Simulation summary

[r2SCAN] Sn2C3 (tin carbide) [I-4m2, #119] (remark: doubtful: the gap is so narrow that the bands may be crossed or inverted): calculated minimum vertical band gap = 0.223 eV
[HSE03] WZ AlAs, at 1 GPa: calculated minimum vertical band gap = 2.393 eV [expt.: AlAs (zincblende, F-43m) at ambient pressure: smallest direct gap = 3.1 eV (low temperature)]
[PBEsol] Ba2 O1 P2 Sr2 [I4/mmm, #139]: calculated minimum vertical band gap = 0.497 eV
[rVV10] Nb3VS10 [Pm]: calculated minimum vertical band gap = 0.281 eV
[HSE06] ordered Mg0.25Cd0.75Te [P-4m2, #115]: calculated minimum vertical band gap = 1.875 eV
[HSE06+D3(BJ)] Ag1 Al2 C2 Cl8 Cu1 O2 [P1, #1]: calculated minimum vertical band gap = 5.469 eV
[DD-RSH-CAM] Cu1 Na2 P1 S4 [I-4, #82]: calculated minimum vertical band gap = 4.393 eV
[HSE06+D3(BJ)] F2 O1 Se1 [Pca21, #29]: calculated minimum vertical band gap = 5.592 eV
[r2SCAN] As3 Sb1 Sn2 Zn2 [C2, #5] (remark: doubtful: the gap is so narrow that the bands may be crossed or inverted): calculated minimum vertical band gap = 0.122 eV
[HSE06] Al2 In1 P2 Sb1 [Imm2, #44]: calculated minimum vertical band gap = 0.907 eV
[PBE0] LaCoH6 (lanthanum cobalt hydride) [R-3m, #166], -1.5% isotropic strain within the (0001) plane: calculated minimum vertical band gap = 4.128 eV
[HSE06] Al5 As3 P1 Sb1 [R3m, #160]: calculated minimum vertical band gap = 1.523 eV
[LDA] Hg4SnPb3S4 (mercury tin lead sulfide) [P3m1, #156] (remark: doubtful: the gap is so narrow that the bands may be crossed or inverted): calculated minimum vertical band gap = 0.278 eV
[LDA] Ga3AlN4 [P-43m]: calculated minimum vertical band gap = 2.350 eV [expt.: Ga3AlN4 (alloy, P63mc): band gap = 3.95 eV (film, 106 nm, 300 K, spectroscopic ellipsometry)]
[LDA] Br1 La1 O2 Pb1 [I4mm, #107], -1% isotropic strain within the (001) plane: calculated minimum vertical band gap = 3.020 eV
[LDA] O4 Sb1 Sc1 [Cmmm, #65], uniaxial strain ∥ [010]: -1.6%: calculated minimum vertical band gap = 1.540 eV